1. RuIrSi2 [No. 123]: PET-OMat-S (machine-learned potential) (remark: doubtful: the cell is unstable against strain in DFT) elastic constant C11 246.0 GPa, elastic constant C12 306.3 GPa, elastic constant C13 174.6 GPa, elastic constant C33 371.4 GPa, elastic constant C44 68.89 GPa
2. NbMo [P4/nmm], 4 + 4 superlattice: MACE-MPA-0 (machine-learned potential) volume 17 Å³/atom
3. CaCuO2 [P4/mmm]: DFT-PBEsol lowest optical phonon at the zone centre (negative if imaginary) 114.6 cm⁻¹, resistivity from phonons at 300 K (in the basal plane) 4.266 μΩ cm, resistivity from phonons at 300 K (along c) 237.8 μΩ cm, electron-phonon coupling constant λ 0.110, electrons' mean free path at 300 K 30.65 nm
4. VNbCO [No. 156]: DFT-PBEsol (remark: without LO-TO splitting) top optical phonon 705 cm-1
5. B2 RhY [Pm-3m]: DFT-PBEsol computed band gap 0.0 eV
6. BeSTe4 [I-4]: DFT-PBEsol volume 27 Å³/atom
7. SrZn2As2 [No. 164]: DFT-PBEsol computed smallest direct gap 0.307 eV
8. rock-salt hafnium mononitride, -1.2% equibiaxial strain in (110): DFT-PBEsol density 14.23 g/cm³, mean distance to the nearest neighbour 2.224 Å, shortest distance from Hf to its first shell of neighbours 2.224 Å, longest distance from Hf to its first shell of neighbours 2.247 Å, strain normal to the (110) plane 0.874 %; vs experiment: unstrained HfN (Fm-3m): density 13.8 g/cm³
9. ordered AlAs0.75P0.25 [No. 215]: DFT-PBE (remark: doubtful: it includes the strain energy of another functional's geometry) energy of mixing from AlAs and AlP in the F-43m structure 5.748 meV/atom
10. c-boron arsenide: PET-OMAD-S (machine-learned potential) volume 14 Å³/atom; vs experiment: volume 13.63 Å³/atom (diffraction)
11. ordered Sc0.25Ga0.25Al0.5N [No. 99]: DFT-PBE computed band gap 0.8 eV
12. TiNb2Al [No. 123]: PET-OMAD-S (machine-learned potential) shear modulus (Hill average) 23.05 GPa, Young's modulus (Hill average) 65.22 GPa, elastic constant C11 137.4 GPa, elastic constant C12 133.2 GPa, elastic constant C13 107.0 GPa, elastic constant C33 181.0 GPa
13. Cu2PdH2 [No. 139]: PET-MAD-S 1.6 (machine-learned potential) bulk modulus 137 GPa
14. hcp lithium metal, under uniaxial strain of -1.5% in the [0001] direction: revPBE+D3(BJ) volume 17 Å³/atom; vs experiment: unstrained Li (P63/mmc): volume 21.34 Å³/atom (78 K, diffraction)
15. TlScSe2 [No. 140]: DFT-r2SCAN volume 29 Å³/atom
16. ordered LiZnAs0.75P0.25 [No. 215]: DFT-HSE06 (remark: doubtful: it includes the strain energy of another functional's geometry) energy of mixing from LiZnP and LiZnAs in the F-43m structure 3.422 meV/atom